Simulation summary

* rhombohedral MnCo3 (space group R-3m, rhombohedral): HLE17 (remark: doubtful: the result may owe much to the strain of another method's geometry) maximum atom-resolved spin moment 3.594 μB; vs expt.: Co0.75Mn0.25 (alloy, Fm-3m): ordered moment = 0.6 μB (for Co, average moment)
* orthorhombic TlFeBr3 (space group Pnma, orthorhombic), (010) surface, d_slab = 3.8 Å: PBEsol+SOC maximum atom-resolved spin moment 3.330 μB, largest absolute orbital contribution to an atom's magnetic moment 0.110 μB
* Rb2NaMnF6, thin film exposing the (100) face, approximately 12 Å thick, with H on the outermost F sites: HSE12 maximum atom-resolved spin moment 3.605 μB
* rhombohedral NaNiAsO4 (space group R-3, rhombohedral): r2SCAN+rVV10 maximum atom-resolved spin moment 1.689 μB
* melilite-type Ba2CoSi2O7: r2SCAN maximum atom-resolved spin moment 2.569 μB
* triclinic MoW2FeS4 (space group P-1, triclinic): HSE06 maximum atom-resolved spin moment 3.518 μB
* FeCuBi2O6 (space group R3): r2SCAN (remark: not the ground state; doubtful) maximum atom-resolved spin moment 3.633 μB
* monoclinic cobalt(II) pyrophosphate (space group C2/m, monoclinic): PBEsol maximum atom-resolved spin moment 2.567 μB
* gallium(III) phosphide, substitutional Ru impurity at the Ga site, 1-in-27 replacement: DD-r2SCANH maximum atom-resolved spin moment 0.368 μB
* monoclinic Li3OsO4 (space group C2/m, monoclinic), (010) surface, d_slab = 5.8 Å: HSE06 (remark: not the ground state) maximum atom-resolved spin moment 1.533 μB
* orthorhombic Sr3MnN3 (space group Cmcm, orthorhombic): rMS-RPBEl maximum atom-resolved spin moment 1.748 μB
* monoclinic YFeF6 (space group C2/m, monoclinic), (100) surface, d_slab = 5.2 Å: HSE06 maximum atom-resolved spin moment 4.290 μB
* triclinic BaAg2VSe3S (space group P1, triclinic): HSE06 maximum atom-resolved spin moment 1.142 μB
* tetragonal NdSF (space group P4/nmm, tetragonal), (100) surface, d_slab = 9.7 Å: PBEsol maximum atom-resolved spin moment 2.983 μB
* tetragonal CmSe2 (space group P4/nmm, tetragonal), substitutional As impurity at the Se site (8-fold site), 1-in-16 replacement: HISS maximum atom-resolved spin moment 6.849 μB
* Li2MnSiO4 (space group Pmn21): AM05+U maximum atom-resolved spin moment 4.627 μB
* monoclinic RbTiSe2 (space group C2/c, monoclinic), (001) surface, d_slab = 11.0 Å: HSE03 maximum atom-resolved spin moment 0.893 μB
* trigonal Ba3NbFe2O9 (space group P-3m1, trigonal): HSE06 maximum atom-resolved spin moment 3.927 μB
* CaH2F4 (space group Fddd), neutral F vacancy, 28-atom cell: HSE06 (remark: doubtful: two programs disagree under PBEsol) maximum atom-resolved spin moment 0.343 μB
* monoclinic manganese metagermanate (space group C2/c, monoclinic), (001) surface, d_slab = 10.3 Å: HISS (remark: not the ground state) maximum atom-resolved spin moment 4.480 μB
* monoclinic Tl2ReCl2Br4 (space group C2/m, monoclinic), (001) surface, d_slab = 5.9 Å: HSE06 (remark: not the ground state) maximum atom-resolved spin moment 2.106 μB
* monoclinic InMnF3 (space group C2/m, monoclinic): r2SCAN+rVV10 (remark: not the ground state) maximum atom-resolved spin moment 4.361 μB
* GdZnPO (space group R-3m), (11-20) surface, 9.7 Å film: EV93 maximum atom-resolved spin moment 6.745 μB
* monoclinic AgTl2CrCl6 (space group C2/m, monoclinic): PBEsol maximum atom-resolved spin moment 2.742 μB